Simulation summary

Sr6YAl(BO3)6 (R-3) was studied in DFT-r2SCAN, where its mean onsite force constant of the strontium atoms equals 119 N/m, its mean onsite force constant of the yttrium atoms equals 246 N/m, its mean onsite force constant of the aluminum atoms equals 293 N/m, its mean onsite force constant of the boron atoms equals 623 N/m and its mean onsite force constant of the oxygen atoms equals 309 N/m.
Within DFT-r2SCAN, HfTiO4 (P21212) is found to have a dν/dP of the highest-wavenumber mode of 4.4 cm-1/GPa, a Grueneisen coefficient of the highest-lying vibrational mode of 1.19, a min. Grüneisen γ (modes ≥ 50 cm-1) of -2.47 and a K_0 of 219 GPa. Measurements on HfTiO4 (columbite-type (alpha-PbO2), disordered cations, Pbcn) find a bulk modulus of 147 GPa (ceramic, 300 K, high-pressure x-ray diffraction).
Within DFT-r2SCAN, Sc2O2(SeO3) (P21/c) is found to have a percentage lattice strain Δa/a at 1% volume dilatation of 0.47, a percent change in lattice parameter b per 1% change in volume of 0.33 and a per cent change in c-axis length for a unit-cell volume change of 1 per cent of 0.30.
NiV2O6 (C2/m) was studied in r²SCAN+U (remark: without LO-TO splitting), where its highest optical phonon frequency at Γ equals 944 cm-1.
Within DFT-r2SCAN, Sr2Pb2EuCu3O8 (P4/mmm) (remark: has imaginary modes; may be too low, without LO-TO splitting) is found to have an upper limit of the phonon spectrum of 620 cm-1.
Within DFT-r2SCAN, melilite-type Sm2Be2GeO7 (at T = 600 K) is found to have a 50% quantile of the κ_L-weighted phonon frequency distribution for a 100 nm grain size of 70 cm-1 and a 90% quantile of the κ_L-weighted phonon frequency distribution for a 100 nm grain size of 313 cm-1.
Within DFT-r2SCAN, CuAl3P2Se2 (P-4m2) is found to have a dν/dP of the highest-wavenumber mode of 5.3 cm-1/GPa, a Grueneisen coefficient of the highest-lying vibrational mode of 0.94, a min. Grüneisen γ (modes ≥ 50 cm-1) of -1.1 and a K_0 of 81 GPa.
Sc2Ir (Fd-3m) was studied in DFT-r2SCAN, where its upper limit of the phonon spectrum equals 302 cm-1, its mean vibrational frequency equals 160 cm-1, its θ_D (from mean phonon frequency) equals 306 K, its widest phononic band gap equals 0 cm-1, its vibrational zero-point energy equals 29.7 meV/atom and its constant-volume specific heat capacity at 298 K equals 0.250 J g⁻¹ K⁻¹.
Within DFT-r2SCAN, Ca3V2O3S4 (P63) (remark: may be too low, without LO-TO splitting) is found to have an upper limit of the phonon spectrum of 850 cm-1.
Within DFT-PBEsol, NbB3 (C2/c) is found to have a (1/ρ)(dρ/dT) at 300 K of 0.47 % per K, a resistivity ρ at T = 77 K of 1.1 μΩ-cm, a resistivity of a 8 nm nanowire along the most favorable of the three axes at 300 K of 26 μΩ-cm, a current-weighted carrier mean free path ℓ (300 K) of 8.6 nm, a transport relaxation time τ_tr (Drude model, 300 K) of 13 fs and an electronic thermal conductivity from the Wiedemann–Franz law at 300 K of 44 W m-1 K-1.
Within DFT-r2SCAN, BaAl4S7 (Pmn21) (remark: signs depend on the cell's orientation) is found to have a piezoelectric charge coefficient d15 of 11.2 pC/N, a piezoelectric charge coefficient d24 of 6.0 pC/N, a piezoelectric charge coefficient d31 of 2.9 pC/N, a piezoelectric charge coefficient d32 of 2.5 pC/N and a piezoelectric charge coefficient d33 of -5.8 pC/N.
Within DFT-HSE06, the XPS Ca 2p3/2 signal of Ca3CuRhO6 (C2/c) is found to have a BE relative to the VBM of 343.46 eV.